First-principles data

Crystal & Symmetry & System & experimental value & Functional & Remark & Result \\
\hline
Al4CuMo(101) & P4/mmm & 6.7 Å film & - & HISS & doubtful: it includes the strain energy of another functional's geometry & surface formation energy 0.95 J/m² \\
Sn2Cu4Be2PS7 & Cm & far pair & - & r2SCAN & - & calculated largest gap near E_F 0.214 eV; calculated energy of the lowest unoccupied state relative to the highest occupied state 0.000 eV \\
Co3Zn & P4/mmm & (110) surface, 8.9 Å film & - & SOGGA & - & magnetization M 1.16 μB/atom \\
AgCu2Al5 & Cm & Ga substituting for Al (next to 3 Ag, 5 Al and 5 Cu), 1 in 15 & - & LDA & - & mean density of states in a window of roughly ±0.4 eV centred on E_F 0.287 states/eV per atom \\
L12 TiPd3 & Pm-3m & - & a = 3.82 Å (diffraction) & r2SCAN & - & a 3.893 Å \\
InNa3Cl6 & R3 & Pb on the Na site (PbNa) (site 3 of 3), 1 in 9 & - & HSE06 & - & a 6.980 Å; c 18.95 Å; ⟨d⟩ from the doped site to its 6 NNs 2.923 Å; relative change in mean atomic volume 4.707 % \\
ZnHf2C(11-20) & R-3m & 9.7 Å film & - & r²SCAN+D3(BJ) & - & mean density of states in a window of roughly ±0.2 eV centred on E_F 0.587 states/eV per atom \\
Ti2VMo2 & R-3m & - & - & r2SCAN & - & volume per atom 15.4 Å3/atom \\
Ga8RhSc2 & Cmmm & Ta on the Sc site (TaSc), 1 in 6 & - & r2SCAN & - & a 5.860 Å; length of lattice vector b 5.867 Å; c 10.67 Å; ⟨d⟩ from the doped site to its 12 NNs 2.859 Å; relative change in mean atomic volume -0.883 % \\
Cd4Zn2SeTe5 & P1 & Ga substituting for Cd (site 3 of 4), 1 in 8 & - & r2SCAN & - & a 4.446 Å; length of lattice vector b 7.313 Å; c 11.93 Å; ⟨d⟩ from the doped site to its 4 NNs 2.820 Å; relative change in mean atomic volume -0.201 % \\
Ta2LiNaS4(11-20) & P-3m1 & 8.3 Å film & - & r²SCAN+D3(BJ)-ATM & - & surface formation energy 1.70 J/m² \\
YCuSi & P63/mmc & (11-20) surface, 4.1 Å film & - & LDA & - & ionization potential 4.05 eV \\
VTe2 & R3m & 2D sheet, 3 layers & - & r²SCAN+D3(BJ) & doubtful & ionization potential 5.15 eV \\
CuAgSb(001) & P4/nmm & 12.6 Å film & - & vdW-DF3-opt2 & - & workfunction 4.75 eV \\
InNi2FeC & P4/mmm & neutral vacant In site (VIn), 30-atom cell & - & r2SCAN & not the ground state & mean density of states in a window of roughly ±0.4 eV centred on E_F 0.611 states/eV per atom; spin polarization near E_F -7.54 % \\
Zn8LaMg4 & C2/m & neutral Zn-on-Mg antisite defect (ZnMg) (site 1 of 2), 26-atom cell, from the pure elements & - & HSE06 & doubtful: it includes the strain energy of another functional's geometry & formation energy E_f -0.03 eV \\
AlCuF6 & R-3 & neutral vacant Cu site (VCu), 32-atom cell, from the pure elements & - & MS-PBEl & doubtful: it includes the strain energy of another functional's geometry & formation energy E_f 9.52 eV \\
MnSrCs2Br6(10-10) & P-3m1 & 13.3 Å film & - & r2SCAN & - & ionization potential 5.38 eV \\
ZnPd2Mg & P4/mmm & neutral Pd-on-Mg antisite defect (PdMg), 32-atom cell, from the pure elements & - & PBEsol & - & formation energy E_f 0.49 eV \\
Ga5PSb4 & I-4 & Ge on the Ga site (GeGa) (next to 4 Sb), 1 in 20 & - & PBEsol+D3(BJ) & doubtful: it includes the strain energy of another functional's geometry & substitution energy E_sub 0.86 eV \\
AcOH(10-10) & R-3m & 4.8 Å film & - & PBEsol & - & surface formation energy 1.10 J/m² \\
Ga2In5As7 & P1 & Te on the As site (TeAs) (site 7 of 7), 1 in 14 & - & N12 & doubtful & substitution energy E_sub 0.36 eV \\
IrBaGe & P2_13 & Ca on the Ba site (CaBa), 1 in 8 & - & HSE06 & - & mean density of states in a window of roughly ±0.4 eV centred on E_F 0.417 states/eV per atom \\
Au2Mg2Ba & I4/mmm & Li on the Au site (LiAu), 1 in 10 & - & PBEsol & - & substitution energy E_sub 1.42 eV \\